Computed values

monoclinic Cr3Se4, uniaxial [010] strain of +1% by PBE => total magnetic moment per atom 1.43 Bohr magnetons per atom
L10 NiFe (P4/mmm) by WC => total magnetic moment per atom 1.56 Bohr magnetons per atom; vs measured: Fe0.5Ni0.5 (alloy, Fm-3m): saturation moment per atom 1.65 μB (magnetisation)
LiMnF5 (#15) by r2SCAN => total magnetic moment per atom 0.43 Bohr magnetons per atom
gupeiite (triiron silicide) by LDA (VWN) => total magnetic moment per atom 1.10 Bohr magnetons per atom; vs measured: saturation moment per atom 1.2 μB (saturation magnetization)
rock-salt gadolinium monobismuthide by LDA => total magnetic moment per atom 3.52 Bohr magnetons per atom
RuCoNi2 (R-3m), on the lattice of FeCoNi2 by PBEsol => total magnetic moment per atom 0.58 Bohr magnetons per atom
GdNbO4 (Cmmm) by PBE => total magnetic moment per atom 1.17 Bohr magnetons per atom
Fe2Co3Ni3 (P-4m2) by LDA => total magnetic moment per atom 1.46 Bohr magnetons per atom
CrTiCN (#8), under biaxial strain of +3.6% in the (001) plane, other dimensions fixed by LDA => total magnetic moment per atom 0.00 Bohr magnetons per atom
InFe3O6 (#146) by PBEsol => total magnetic moment per atom 0.50 Bohr magnetons per atom
LiCr2O4 (#227), lattice fixed to that of LiMo2O4 by PBEsol => total magnetic moment per atom 0.71 Bohr magnetons per atom
CdI2-type iron dibromide (#164) by HSE06 => total magnetic moment per atom 1.33 Bohr magnetons per atom; vs measured: saturation moment per atom 1.416 μB (in a saturating field, 4.2 K, magnetization above the metamagnetic transition at 3.15 T)